BiGa2S4 (P4/nnc) was studied in r2SCAN+rVV10, where its lattice thermal conductivity along the a axis at 300 K from the Boltzmann transport equation with r2SCAN equals 3.47 W/(m K), its lattice thermal cond. κ_latt ∥ b (T = 300 K, r2SCAN, Boltzmann eq.) equals 3.47 W/(m K), its lattice thermal conductivity κL in the c direction at 300 K from the phonon BTE with the r2SCAN functional equals 7.53 W/(m K), its phonon MFP at 50% of cumulative κL at 300 K from the Boltzmann transport equation with r2SCAN equals 63.8 nm, its lattice contribution to the thermal conductivity at 300 K (directional average, single isotope per element, r2SCAN + BTE) equals 4.95 W/(m K) and its four-phonon contribution to the total scattering rate of heat-carrying phonons at 300 K (BTE, r2SCAN) equals 6.4 %.
Within r2SCAN+U, DyCrTeO6 (P-31c) (remark: 4f moments left out) is found to have a net spin moment of 0.0 μB/atom.
Within r2SCAN+rVV10, GeAsSe (Pnna) is found to have a calculated Eg of 1.8 eV.
Ge2Te3 (R-3m) was studied in vdW-DF3-opt2, where its formation enthalpy equals 0.0 eV/atom.
Within r²SCAN, TaSiAs (P4/nmm) is found to have a formation enthalpy of -0.5 eV/atom.
Within G0W0@r2SCAN, MoIn4 (Im-3m) is found to have an excited-electron lifetime at 2 eV from one-shot GW of 15.5 fs, an inelastic mean free path of electrons at 2 eV from one-shot GW of 6.7 nm, an inelastic mean free path of electrons at 5 eV from one-shot GW of 2.1 nm, a G0W0 quasiparticle lifetime of holes 2 eV below the Fermi level of 5.1 fs and a hole IMFP at 2 eV (G0W0) of 3.4 nm.
Within r2SCAN, with independent particles, CaIn5O8 (F-43m) is found to have a film extinction coefficient at 248 nm of 0.30 and a film RI at 248 nm of 2.21.
Mg2Al2Se3S2 (P-3m1) was studied in an optimally tuned hybrid with spin-orbit coupling, where its calculated Eg equals 2.9 eV.
Within r²SCAN, Rh2InSi (Pmmn) is found to have a mean imaginary relative permittivity ε″ due to interband transitions in the 800–2500 nm range of 32.4, a spectrally averaged (700–1350 nm) volume-normalised absorption of a small nanosphere in water of 6.1 μm² per μm³ and a spectrally averaged (400–700 nm) volume-normalised absorption of a small nanosphere in water of 18.3 μm² per μm³.
Within r²SCAN, Y6Se2S (10-4) (P21/c) is found to have a work function φ of 3.1 eV.
Ta4GeB (P4/mcc) was studied in r²SCAN, where its density equals 14.77 g/cc, its decomposition energy (negative if stable) equals 25 meV per atom, its cohesive energy per atom equals 7.51 eV/atom and its Fermi-level density of states equals 0.35 per eV per atom.
Within r2SCAN+U, Cu2ZnMn3O8 (P4332) is found to have a volume of 10 Å3/atom.
Ba2PdSn3 (P6/mmm) was studied in r²SCAN, where its modulus of elasticity in shear equals 25 GPa and its E equals 64 GPa.
Within r2SCAN+rVV10, Nd3Cu3Sb4 (I-43d) is found to have a volume of 23 Å3/atom.
Ca3InSbO7 (I4mm) was studied in HSE, where its calculated Eg^dir equals 3.98 eV, its density equals 4.71 g/cc and its decomposition energy (negative if stable) equals 198 meV per atom.
Within HSE, Sr2Ru3O8 (C2/m) (remark: without scattering by spins) is found to have an a-axis lattice thermal conductivity at 300 K (BTE, HSE06) of 5.87 W/(m K), a lattice thermal conductivity along the b axis at 300 K from the Boltzmann transport equation with HSE06 of 9.16 W/(m K), a phonon thermal conductivity along c at 300 K from Boltzmann transport calculations with the HSE06 hybrid functional of 8.30 W/(m K), an average lattice thermal conductivity without isotope scattering at 300 K from the Boltzmann transport equation using HSE06 of 7.86 W/(m K) and a BTE-calculated κ_latt in the direction of easiest heat flow at 300 K (DFT-HSE06) of 9.16 W/(m K).
TlInS2 (C2/c) (no spin) was studied in r2SCAN+rVV10, where its volume equals 27 Å3/atom. Experiment gives TlInS2 (P63/mmc) a volume of 23.43 Å³/atom (diffraction).
Within r²SCAN, PbSb2O6 (P-31m) is found to have a calculated Eg of 2.6 eV. In the lab, it shows an optical gap of 3.54 eV (taking the edge as indirect, at an unstated temperature, by diffuse reflectance, on a powder).
Within r2SCAN+rVV10, Mg7Au2In (114) (I4/mmm) is found to have a work function φ of 4.0 eV.
AgCuHgSnTe4 (I-4) was studied in r2SCAN, with independent particles, where its film extinction coefficient at 365 nm equals 1.72 and its film RI at 365 nm equals 2.94.
CdBeS2 (Pna21) was studied in HSE, where its calculated Eg equals 3.6 eV.
Co7Ni3 (Amm2) (wavelength: 555, thickness: 10) was studied in PBEsol, from the optical spectrum, where its Drude plasma frequency equals 5.99 eV.
MgV2(AsO4)2F2 (P1) was studied in r2SCAN+U, where its largest local moment equals 1.50 Bohr magnetons, its magnetization equals 0.00 T and its energy advantage of parallel spin alignment over the best alternative arrangement equals -2 meV per magnetic atom.
Within HSE, Cu2MgSnTe4 (I-4) is found to have a calculated Eg of 0.7 eV.